First-principles data

We ran r2SCAN on Zr2MoAl3 (P63/mmc) and found that its ΔE<sub>f</sub> is -0.46 eV atom⁻¹.
When KUTaO<sub>6</sub> (F-43m, #216) is calculated with r2SCAN, the volumetric mass density is 6.84 g/cm^3, the energy above the convex hull of competing phases is 55 meV/atom and the atomisation energy per atom is 6.51 eV atom⁻¹.
When Sc<sub>3</sub>Pt<sub>3</sub>BeSi<sub>2</sub> (P-62m, #189) is calculated with r2SCAN, the cell volume per atom is 15.7 A^3/atom.
We ran r2SCAN on RhPtGa (Pnma, #62) and found that its volumetric mass density is 14.26 g/cm^3, its energy above the convex hull of competing phases is -11 meV/atom, its atomisation energy per atom is 5.20 eV atom⁻¹ and its DOS at the Fermi level is 0.70 per eV per atom.
When ZrGa<sub>3</sub> (P6<sub>3</sub>/mmc, #194) is calculated with r2SCAN, the cell volume per atom is 17.5 A^3/atom. Experiment gives ZrGa3 (I4/mmm) a volume of 17.21 Å³/atom (diffraction).
We ran r2SCAN on RbZnScF6 (P42/mmc) (no spin) and found that its cell volume per atom is 15.1 A^3/atom.
We ran r2SCAN on MnNiAs (P63mc) and found that its cell volume per atom is 14.4 A^3/atom.
When Cr<sub>2</sub>NbWO<sub>8</sub> (Cm, #8) is calculated with r2SCAN, the ΔE<sub>f</sub> is -2.47 eV atom⁻¹.
We ran r2SCAN+rVV10 on KLi<sub>2</sub>(OH)<sub>3</sub> (Ama2, #40) and found that its cell volume per atom is 9.2 A^3/atom.
We ran PBE on Li<sub>2</sub>RhSi<sub>3</sub> (P6<sub>3</sub>/mmc, #194) and found that its cell volume per atom is 14.3 A^3/atom.
When LuYF6 (Fm-3m) is calculated with r2SCAN, the net magnetization is 0.00 Bohr magnetons per atom.
We ran vdW-DF3-opt2 on BiHgS<sub>2</sub>Cl (C2/m, #12) and found that its cell volume per atom is 26.6 A^3/atom.
We ran r2SCAN+rVV10 on strontium disulfide (I4/mcm, #140) and found that its net magnetization is 0.00 Bohr magnetons per atom.
When β-zinc diphosphide is calculated with r2SCAN, the net magnetization is 0.00 Bohr magnetons per atom.
When Li2BeTeBr2 (P63mc) is calculated with r2SCAN, the net magnetization is 0.00 Bohr magnetons per atom.
We ran r2SCANh on KNa(NO<sub>3</sub>)<sub>2</sub> (Cc, #9) and found that its cell volume per atom is 13.6 A^3/atom.